PBEsol, at 300 K with vibrations predicts that AgCd (Pnma) has a PBEsol volume at 300 K including vibrational effects of 18.48 Å³ per atom. When AgCd (Pm-3m) is measured, the volume is 18.46 Å³/atom (diffraction).

r2SCAN gives AsFeTe (P21/c) a directionally averaged lattice thermal conductivity κl at 300 K for a monoisotopic composition (Peierls–Boltzmann equation, r2SCAN) of 18.39 W/(m K) and a four-phonon scattering rate of heat-carrying phonons normalized to their total rate at 300 K (Boltzmann equation, r2SCAN functional) of 2 %.

rev-vdW-DF2 predicts that indium oxide iodide (InOI) (Pmmn) has a density ρ of 5.81 g/cm³ and an E_compound − E_competing phases of 32 meV per atom.

r²SCAN+rVV10 gives Cs3OSbSe3 (Cmc21) a total magnetic moment per atom of 0.00 μ_B/atom.

r2SCAN gives Al2B4Li (Immm) a formation energy per atom of -0.18 eV atom⁻¹.

r²SCAN+D4 predicts that LiAs (P3221) has a mean atomic volume of 17.9 Å³ per atom. Measurements on LiAs (P21/c) find a volume of 18.01 Å³/atom (diffraction).

r2SCAN predicts that CsPbSc (P4/nmm) (temperature: 300, carriers: electrons, doping: 19) has a longitudinal modulus used as AMSET input of 33 GPa.

r²SCAN+rVV10 predicts that Cs2Pd3Bi3 (P-6m2) (no spin) has a mean atomic volume of 33.6 Å³ per atom.

r2SCAN predicts that BaGeH (Cmcm) has a mean atomic volume of 24.4 Å³ per atom.

r2SCAN gives CdSc2Se4 (Fd-3m) a high-frequency dielectric constant ε∞ of 7.62.

r²SCAN+rVV10 gives LaLiS4Sn (Ama2) a formation energy per atom of -1.46 eV atom⁻¹.

DD-RSH-CAM with spin-orbit coupling predicts that La5NaO18Ti5 (R3) has a computed DD-RSH-CAM minimum direct gap minus fundamental gap of 0.06 eV.

r²SCAN+rVV10 gives BBiMgO4 (Pnma) a computed E_gap of 3.63 eV.

r2SCAN predicts that gold sesquioxide (Au2O3) (Fdd2) has a total magnetic moment per atom of 0.00 μ_B/atom.

r²SCAN+rVV10 gives YCl3 (P63/m) an ω_max(Γ) without LO-TO splitting of 277 cm^-1, a phonon frequency ω of the strongest Raman-active mode with 120 < ω < 400 cm⁻¹ of 239 cm^-1, a Raman scattering efficiency of the strongest peak in the 120–400 cm⁻¹ range of 99.4 10⁻⁹ per cm and steradian, a total Raman dS/dΩ (non-LO modes, 120–400 cm⁻¹) of 209.4 10⁻⁹ per cm and steradian and an area of the dominant Raman band in the 120–400 cm⁻¹ window normalised to the whole-spectrum area of 44 %.

HSE06 gives Cr2NaO8Y (I-4m2) a computed direct gap Eg^dir of 3.51 eV.

r2SCAN gives Bi2LiNa (P4/mmm) a density ρ of 7.12 g/cm³, an E_compound − E_competing phases of 12 meV per atom and a N(EF) of 0.33 per eV per atom.

PBEsol predicts that AsCu2GeSr (I4mm) has a line resistivity at 8 nm linewidth and 300 K (square cross-section) of 35.7 micro-ohm cm.

r²SCAN+rVV10 gives Ba4Hg3Pt (Im-3m) a mean atomic volume of 32.6 Å³ per atom.

LAK predicts that LiMg4AlP4 (C2/m) has a total magnetic moment per atom of 0.00 μ_B/atom.

r²SCAN+rVV10 gives RuSbTcTi (F-43m) a formation energy per atom of -0.56 eV atom⁻¹.

r2SCAN predicts that HoInMg (P-62m) has a formation energy per atom of -0.50 eV atom⁻¹.

r²SCAN+rVV10 gives BrMg2P (I-42d) an orientation-averaged dn/dp of 7.70 10⁻³ per GPa, a max. stress optical coefficient (SOC) of 12.6 per TPa, a largest longitudinal-mode acousto-optic figure of merit of 3.01 10⁻¹⁵ s³/kg and a maximum n⁷p²/(ρv) for Brillouin scattering of 130.6 10⁻⁹ m² s/kg.

r²SCAN+rVV10 gives I6Ir2Li3Y4 (Pm) an intermediate plasma frequency ωp normalized to the smallest ωp of 8.3.

r2SCAN predicts that RbSbTe2 (R-3m) has a high-frequency dielectric constant ε∞ of 11.50.

PBEsol, harmonic predicts that HfGe (Cmcm) (element: Ge) has a PBEsol rms displacement of Ge along one axis at 298 K of 0.074 Å.

r2SCAN predicts that O8RbS2Sc (P-3) has a high-frequency dielectric constant ε∞ of 2.53, a lowest zone-center optical phonon frequency of 67 cm^-1 and a highest zone-centre vibrational frequency including the LO shift of 1289 cm^-1.

at 0 K, the Pockels tensor gives AuI2K5O2 (Pbam) a maximum clamped Pockels coefficient r^S of 0.00 pm/V, a clamped n³r/ε in the optimal direction (ε parallel to the applied field) of 0.00 pm/V and a maximum clamped electro-optic figure of merit n³r of 0.00 pm/V.

r²SCAN+rVV10 with independent particles and HSE06's gap, at long wavelengths predicts that Br2NO2Rb3 (P1) (gap: HSE06, wavelength: 589, thickness: 500) has a long-wavelength refractive index (IPA) of 1.54 and an IPA birefringence Δn(0) in the static limit of 0.097.

r²SCAN+rVV10 gives lithium trisilicate (Li2Si3O7) (Cmc21) a mean atomic volume of 11.5 Å³ per atom. Measurements on Li2Si3O7 (Pbcm) find a volume of 11.95 Å³/atom (298 K, diffraction).

r2SCAN gives B5Mg (C2/m) a formation energy per atom of 0.05 eV atom⁻¹.

PBEsol gives O4SbTa (Cc) a density ρ of 7.50 g/cm³. As measured, O4SbTa (stibiotantalite, Pna21) has a density of 7.46 g/cm³.